* Cd6S5Te [C2, monoclinic]: r²SCAN mean atomic volume 26.8 A^3/atom
* GeSe2 (germanium diselenide) [Fdd2, orthorhombic], +5.4% shear deformation between [100] and [010]: r²SCAN effective mass of electrons 0.81 m0
* cadmium mercury zinc telluride Cd3Hg2ZnTe6 [Cm, monoclinic]: PBEsol mean atomic volume 33.2 A^3/atom
* Sr2N [R-3m]: r2SCAN+D3(BJ) density ρ 3.597 g/cm³, average distance from each atom to its closest neighbor 2.590 Å, cell length a 3.815 Å, cell length c 20.80 Å, mean bond length between the Sr site and its 3 nearest neighbours 2.590 Å; vs experiment: density = 3.547 g/cm³ (X-ray), a = 3.85 Å
* Lu3ZrRu4 intermetallic [C2/m, monoclinic]: PBEsol K0 155 GPa
* cesium sodium chromium iodide Cs2NaCrI6 [P-3m1, trigonal]: LAK magnetization M 0.30 μB per atom
* C5H5NO3 [Pnma, orthorhombic], under 1 GPa: r2SCAN+D3(BJ) softest optical mode frequency at q = 0 (negative if unstable) -37.53 cm⁻¹
* PtZr3S6Se2 [R-3m, rhombohedral], +1.6% [0001] uniaxial strain: TASK theoretical minimum direct energy gap 1.138 eV
* CrFe3 intermetallic [R-3m, rhombohedral]: WC theoretical energy band gap 0.00 eV
* H4FeO2Br2 [C2/m, monoclinic]: LDA+U mean atomic volume 12.8 A^3/atom
* ZrPtS3Se [Pm, monoclinic]: G0W0+BSE median energy of optical excitations 4.288 eV
* trigonal Ge2Bi2Te5, biaxial ε∥ = -2.4%, (0001) plane: PBE0@PBE theoretical energy band gap 1.28 eV